DFT results

MgZn3SnSiO8 (R3m) / r²SCAN+D3(BJ)-ATM / static k value: 12.9
ScInSiGeO7 (P1) / GGA-PBE / static k value: 11.4
Ga3AlIn2N6 (P31m) / GGA-PBEsol (remark: doubtful) / static k value: 11.4
Al4AsP3 (P-43m) / GGA-PBEsol (remark: doubtful) / static k value: 10.8
KNa3Te2O6 (P-3) / GGA-PBEsol / static k value: 12.5
BPS2O2 (C2) / GGA-PBEsol / static k value: 7.2
CsK3Br4 (Im-3m) / GGA-PBE / static k value: 14.7
MgZnGeO4 (C2/m) / GGA-PBE / static k value: 13.8
HgSbAsO6 (P312) / GGA-PBE (remark: doubtful) / static k value: 14.9
AlGa3P4 (P-43m) / GGA-PBE / static k value: 12.2
Al3As2Sb (I-4m2) / GGA-PBEsol (remark: doubtful) / static k value: 12.4
B6P4SbAs (C222) / GGA-PBEsol (remark: doubtful) / static k value: 10.2
Sr2TiSnO6 (Fm-3m) / GGA-PBE / static k value: 55.3
TiGeO4 (Cmmm) / r2SCAN meta-GGA (remark: doubtful: two programs disagree under PBEsol) / static k value: 55.5
Cs2SnF6 (cesium hexafluorostannate(IV)) (P-3m1) / GGA-PBE / static k value: 8.7
Sn2S3Se (P1) / r2SCAN meta-GGA / static k value: 8.8
TiO2 (titanium(IV) oxide) (P3_221) / GGA-PBEsol / static k value: 8.1; vs experiment: TiO2 (phase not stated): static permittivity = 100 (typical value)
zinc blende copper monoiodide / GGA-PBEsol (remark: doubtful) / static k value: 7.8; vs experiment: static permittivity = 6.5 (experimental value quoted from Hanson et al.)
Mg3Se2S (Cmc2_1) / GGA-PBEsol / static k value: 7.2
YLuO3 (C2/m) / GGA-PBEsol / static k value: 21.4
Al3GaP4 (P-43m) / GGA-PBE / static k value: 11.0
Li6AsPO8 (Pm) / GGA-PBEsol / static k value: 5.7
CsRb3Br2I2 (I4mm) / GGA-PBEsol / static k value: 8.5
rock salt silver monobromide / GGA-PBEsol / static k value: 13.6; vs experiment: static permittivity = 13.1 (face centered cubic)
MgSn2Br6 (P-31m) / DFT-LDA (remark: doubtful) / static k value: 17.8
Ti2N2O (Cmc2_1) / GGA-PBE / static k value: 12.0
Mg2Pt3O8 (R-3m) / GGA-PBEsol / static k value: 9.7
ScZnAlO4 (R3m) / GGA-PBEsol / static k value: 22.8
YScP2O8 (I-4m2) / GGA-PBEsol / static k value: 11.1
ScIn2AlO6 (R3) / GGA-PBEsol / static k value: 14.9
BeIBr (Ima2) / r²SCAN+D3(BJ) / static k value: 4.3
HfSiC2 (P3m1) / GGA-PBEsol / static k value: 18.0